{"formula": "cuprite-type Au₂O", "xc": "PBEsol0", "calculated maximum gap around the Fermi energy [eV]": 1.833, "calculated gap between the highest occupied and lowest unoccupied levels [eV]": 1.833}
{"formula": "MgCdZnO₃", "sg": "P3m1, No. 156", "case": "N replacing O (site 5 of 6), 1 in 18", "xc": "HSEsol", "calculated maximum gap around the Fermi energy [eV]": 0.858, "calculated gap between the highest occupied and lowest unoccupied levels [eV]": 0.000, "net magnetic moment of the simulation cell (spin only) [μ_B]": 1, "largest on-site spin moment [μ_B]": 0.602}
{"formula": "CdCuF₄", "sg": "I4/mcm, No. 140", "case": "Ag replacing Cu, 1 in 4", "xc": "r2SCAN+rVV10", "remark": "doubtful", "calculated maximum gap around the Fermi energy [eV]": 1.020}
{"formula": "ordered Sn₀.₇₅Ge₀.₂₅O₂", "sg": "P2/m, No. 10", "case": "neutral O vacancy defect (site 1 of 4), 24-atom cell", "xc": "HSE06@PBE", "calculated maximum gap around the Fermi energy [eV]": 0.986, "calculated gap between the highest occupied and lowest unoccupied levels [eV]": 0.986}
{"formula": "parascandolaite (KMgF₃)", "case": "Sb replacing Mg, 1 in 7", "xc": "r2SCAN", "calculated maximum gap around the Fermi energy [eV]": 2.998, "calculated gap between the highest occupied and lowest unoccupied levels [eV]": 1.175}
{"formula": "ordered AlAs₀.₅Sb₀.₅", "sg": "P1, No. 1", "case": "Si replacing As (site 3 of 3), 1 in 6", "xc": "PBE", "calculated maximum gap around the Fermi energy [eV]": 0.767, "calculated gap between the highest occupied and lowest unoccupied levels [eV]": 0.000}
{"formula": "ZnHgSSe", "sg": "R3m", "xc": "PBE", "calculated maximum gap around the Fermi energy [eV]": 0.238, "calculated gap between the highest occupied and lowest unoccupied levels [eV]": 0.238}
{"formula": "Mo2SSeTe2", "sg": "P3m1", "xc": "PBE+D3(BJ)", "calculated maximum gap around the Fermi energy [eV]": 0.385, "calculated gap between the highest occupied and lowest unoccupied levels [eV]": 0.385}
{"formula": "PbTiO3", "sg": "P-1", "case": "Al substituting for Pb, 1 in 8", "xc": "PBE", "calculated maximum gap around the Fermi energy [eV]": 2.413, "calculated gap between the highest occupied and lowest unoccupied levels [eV]": 0.000}
{"formula": "K4HgP2", "sg": "R-3m", "case": "neutral Hg vacancy, 28-atom cell", "xc": "PBE", "calculated maximum gap around the Fermi energy [eV]": 0.490, "calculated gap between the highest occupied and lowest unoccupied levels [eV]": 0.000}
{"formula": "ordered Ga₀.₅Al₀.₅N", "sg": "Cm, No. 8", "case": "neutral Ga vacancy defect (site 1 of 3), 24-atom cell", "xc": "PBEsol", "remark": "doubtful: the moment doesn't fit the electron count, so bands are partly filled on this k-mesh", "calculated maximum gap around the Fermi energy [eV]": 2.204, "calculated gap between the highest occupied and lowest unoccupied levels [eV]": 0.000}
{"formula": "NiO", "sg": "R3̄m, No. 166", "case": "Cu replacing Ni, 1 in 14", "xc": "PBEsol", "calculated maximum gap around the Fermi energy [eV]": 0.221, "calculated gap between the highest occupied and lowest unoccupied levels [eV]": 0.000, "lab value": "undoped NiO (R-3m): band gap = 3.5 eV (4 K, optical reflectivity)"}
{"formula": "ordered Ge₁.₅Si₁.₅N₄", "sg": "R3, No. 146", "xc": "HSE06@PBE", "calculated maximum gap around the Fermi energy [eV]": 4.452, "calculated gap between the highest occupied and lowest unoccupied levels [eV]": 4.452}
{"formula": "LaLuO₃", "sg": "P3m1, No. 156", "case": "Sc replacing Lu, 1 in 6", "xc": "PBE", "calculated maximum gap around the Fermi energy [eV]": 3.979, "calculated gap between the highest occupied and lowest unoccupied levels [eV]": 3.979, "lab value": "LaLuO3 (Pnma): optical gap = 5.6 eV (at an unstated temperature, on a single crystal)"}
{"formula": "WMo2S6", "sg": "Cm", "xc": "GFN1-xTB (tight binding)", "remark": "doubtful: it relaxed to a cell whose proportions differ from the given one's by over 8%", "calculated maximum gap around the Fermi energy [eV]": 1.293, "calculated gap between the highest occupied and lowest unoccupied levels [eV]": 1.293}
{"formula": "CuPt-ordered InP₀.₅As₀.₅", "sg": "R3m, No. 160", "case": "neutral P vacancy defect, 28-atom cell", "xc": "BLYP", "calculated maximum gap around the Fermi energy [eV]": 0.568, "calculated gap between the highest occupied and lowest unoccupied levels [eV]": 0.000}
{"formula": "MgHgTe2", "sg": "R3m", "case": "neutral Mg vacancy, 28-atom cell", "xc": "PBEsol", "calculated maximum gap around the Fermi energy [eV]": 0.331, "calculated gap between the highest occupied and lowest unoccupied levels [eV]": 0.000}
{"formula": "KO₄I", "sg": "I4₁/a, No. 88", "case": "neutral interstitial Cu atom, 24-atom cell", "xc": "mBJ", "remark": "doubtful", "calculated maximum gap around the Fermi energy [eV]": 1.955}
{"formula": "Mg2Zn3S5", "sg": "R3m", "case": "Sb substituting for Mg (site 2 of 2), 1 in 8", "xc": "PBE0", "calculated maximum gap around the Fermi energy [eV]": 1.667, "calculated gap between the highest occupied and lowest unoccupied levels [eV]": 0.000, "net magnetic moment of the simulation cell (spin only) [μ_B]": 1, "largest on-site spin moment [μ_B]": 0.229}
{"formula": "ordered Ga₀.₈₇₅Al₀.₁₂₅N", "sg": "Cm, No. 8", "case": "P replacing N (site 2 of 6), 1 in 24", "xc": "HSEsol", "calculated maximum gap around the Fermi energy [eV]": 3.095, "calculated gap between the highest occupied and lowest unoccupied levels [eV]": 3.095}
{"formula": "double perovskite Na₂LiAlH₆", "xc": "PBE", "calculated maximum gap around the Fermi energy [eV]": 2.620, "calculated gap between the highest occupied and lowest unoccupied levels [eV]": 2.620}
{"formula": "ordered PbSe₀.₅Te₀.₅", "sg": "R3̄m, No. 166", "case": "Cd replacing Pb, 1 in 14", "xc": "HSE06@PBE", "calculated maximum gap around the Fermi energy [eV]": 1.050, "calculated gap between the highest occupied and lowest unoccupied levels [eV]": 1.050, "lab value": "undoped PbSe0.5Te0.5 (alloy, Fm-3m): band gap = 0.3 eV (300 K, optical gap)"}
{"formula": "Rb₂KAlF₆", "sg": "Fm3̄m, No. 225", "xc": "PBE0@PBE", "calculated maximum gap around the Fermi energy [eV]": 9.740, "calculated gap between the highest occupied and lowest unoccupied levels [eV]": 9.740}
{"formula": "ordered Hf₀.₅Zr₀.₅SiO₄", "sg": "I4̄m2, No. 119", "case": "neutral Zr-on-Si antisite defect (site 2 of 2), 36-atom cell", "xc": "PBEsol", "calculated maximum gap around the Fermi energy [eV]": 4.606, "calculated gap between the highest occupied and lowest unoccupied levels [eV]": 4.606}